Ti [Fm-3m] was studied in EAM (force field), where its shear modulus (Hill average) equals 34.01 GPa, its Young's modulus (Hill average) equals 91.49 GPa, its elastic constant C11 equals 119.8 GPa, its elastic constant C12 equals 87.77 GPa, its elastic constant C44 equals 55.96 GPa and its Poisson's ratio (Hill average) equals 0.345. When Ti (P63/mmc) is measured, the Young's modulus is 115.7 GPa (293 K) and the Poisson's ratio is 0.35 (298 K). When Ti (phase not stated) is measured, the shear modulus is 44 GPa (298 K, from measured Young's modulus and Poisson's ratio, impulse excitation).

Within PBE, Co3Ir [Pmm2] is found to have a lattice constant a of 2.610 Å, a lattice constant b of 4.124 Å, a lattice constant c of 4.430 Å, a density of 12.85 g/cm³, a mean distance to the nearest neighbour of 2.524 Å and a shortest distance from Co to its first shell of neighbours of 2.509 Å.

Within LDA+U, orthorhombic Fe2OF3 [Cmcm] (under biaxial strain of -0.5% in the (001) plane) (remark: not the ground state) is found to have a magnetic moment of 1.50 μB per atom.

Within PBEsol, rhombohedral MnTi2SnO6 [R3] is found to have a magnetic moment of 0.50 μB per atom.

Ti3MoS7Se [P3m1] (+3.6% uniaxial strain along [11-20]) was studied in PBE+D3(BJ), where its mean transverse strain equals -0.944 %.

B8 aluminum monophosphide (biaxially strained by +1% in the (0001) plane, cell otherwise fixed) was studied in PET-OMat-S (machine-learned potential), where its energy relative to the unstrained cell equals 2.487 meV/atom and its mean in-plane stress, positive in tension equals 2.228 GPa.

monoclinic ordered Sn0.5Ge0.5Bi2Se4 [C2/m] was studied in LDA, where its formation energy equals -0.31 eV per atom.

rhombohedral ordered In0.5Ga0.5P0.5As0.5 [R3m] (-0.75% uniaxial strain parallel to [0001]) was studied in GFN1-xTB (tight binding), where its energy relative to the unstrained cell equals 0.416 meV/atom and its uniaxial stress, positive in tension equals -0.723 GPa.

KCoHf2F11 [C2/m] was studied in PBE+U, where its volume equals 15.5 Å³ per atom.

Within PET-OMat-S (machine-learned potential), cubic Cd3In [Pm-3m] is found to have a volume of 24.2 Å³ per atom.

Pt3PdGe2Si2 [Pm] was studied in r²SCAN, where its density of states within about 0.2 eV of the Fermi level equals 0.236 states/eV per atom.

Within MEAM (force field), monoclinic NiFe [C2/m] (+1.5% uniaxial strain parallel to [010]) is found to have a volume of 11.6 Å³ per atom. Measurements on unstrained NiFe (P4/mmm) find a volume of 11.49 Å³/atom (diffraction).

wurtzite zinc monosulfide [P63mc] (starting from the wurtzite structure) was studied in SevenNet-l3i5+D3(BJ) (machine-learned potential), where its volume equals 19.5 Å³ per atom. Experimentally, ZnS (P63mc) has a volume of 19.81 Å³/atom (diffraction).

tetragonal Ti2CO2 [I-4m2] (constrained to the Ge2CO2 lattice) was studied in r2SCANh, where its calculated smallest direct gap equals 2.117 eV.

tetragonal ordered Mg0.2Zn0.8O [I-4m2] was studied in SevenNet-0 (machine-learned potential), where its formation energy equals -1.70 eV per atom.

Within PBEsol, monoclinic HfTi2N3 [C2/m] (C2/m configuration) (remark: doubtful: it includes the strain energy of another functional's geometry) is found to have an energy relative to the Immm order of -1.273 meV/atom.

Within PBE, cubic BaSrInBiSe6 [F-43m] is found to have a density of 5.327 g/cm³, a mean distance to the nearest neighbour of 2.907 Å, a lattice constant a of 10.84 Å and a mean distance from the In site to its 6 nearest neighbours of 2.663 Å.

Within PBE, hexagonal MnNiP [P-62m] (under biaxial strain of +1.6% in the (11-20) plane) is found to have a magnetic moment of 0.75 μB per atom.

Lu2CrMn3 [Cmcm] was studied in PBE, where its formation energy equals 0.03 eV per atom.

monoclinic ordered Cd0.6Mg0.4Se0.8Te0.2 [Cm] was studied in PBE, where its formation energy equals -0.81 eV per atom.

Within PBEsol, orthorhombic Sn4C3Ge [Amm2] is found to have a density of states within about 0.2 eV of the Fermi level of 0.110 states/eV per atom.

Within PBEsol, Sc5Al2N7 [C2/m] (-0.5% biaxial strain in the (001) plane) is found to have a volume of 10.3 Å³ per atom.

Within PBE, rock-salt sodium bromide [Fm-3m] (at 3 GPa) is found to have a calculated smallest direct gap of 4.562 eV. Measurements on NaBr (Fm-3m) at ambient pressure find a band gap of 7.7 eV (single crystal).

orthorhombic perovskite strontium hafnium oxide [Pnma] (under biaxial strain of +2.4% in the (001) plane) was studied in PBEsol, where its mean in-plane stress, positive in tension equals 6.602 GPa.

orthorhombic NdLaAl2Si2 [Imm2] was studied in PET-OMat-S (machine-learned potential), where its volume equals 22.3 Å³ per atom.

BaLaBi [I4/mmm] was studied in LAK (remark: doubtful: it includes the strain energy of another functional's geometry), where its formation energy equals -0.80 eV per atom.

cubic Pb2YNbO6 [Fm-3m] was studied in PBE+rVV10L (remark: doubtful), where its hole mass (harmonic mean over directions) equals 1.667 m_e.

Within revPBE, AgAu2Sn [F-43m] (remark: doubtful) is found to have a density of states within about 0.2 eV of the Fermi level of 0.265 states/eV per atom.

zinc-blende CdS [F-43m] (-0.75% uniaxial strain along [111]) was studied in PBE, where its energy relative to the unstrained cell equals 0.348 meV/atom and its uniaxial stress, positive in tension equals -0.503 GPa.

Ag2TaNbO6 [R-3] (+1% uniaxial strain along [0001]) was studied in PBEsol, where its volume equals 12.0 Å³ per atom.

Within r²SCAN, A15 trivanadium silicide is found to have a volume of 12.8 Å³ per atom. Measurements on V3Si (Pm-3n) find a volume of 13.03 Å³/atom (diffraction).

HfSiC2 [P3m1] (-1.5% biaxial strain in the (11-20) plane, other dimensions held) was studied in PET-MAD-S 1.6 (machine-learned potential), where its energy relative to the unstrained cell equals 8.000 meV/atom and its mean in-plane stress, positive in tension equals -6.761 GPa.